In experiments on MnP (Pnma), the volume is 12.34 Å³/atom (diffraction). r²SCAN gives MnP (space group Pnma) a volume of 13.1 Å³ per atom.
r2SCAN+rVV10 predicts that Co12Sc2P7 (space group No. 174) has a volume of 11.2 Å³ per atom.
Measurements on CuC3N3H4Cl (P-1) find a volume of 11.39 Å³/atom (203 K, diffraction). r2SCAN+rVV10 predicts that CuC3N3H4Cl (space group No. 2) has a volume of 10.7 Å³ per atom.
HSE06+D3 gives Ge3As2Se6 (space group No. 166) a volume of 21.4 Å³ per atom.
r2SCANh predicts that La7Cu16NiO32 (space group P1) has a volume of 11.7 Å³ per atom.
r2SCAN+rVV10 gives Sr2AgHg (space group Amm2) a volume of 31.9 Å³ per atom.
r²SCAN gives Ag2HgSiSe4 (space group P1) a volume of 25.4 Å³ per atom.
HSE06 gives InAsO3 (space group No. 160) a volume of 15.6 Å³ per atom.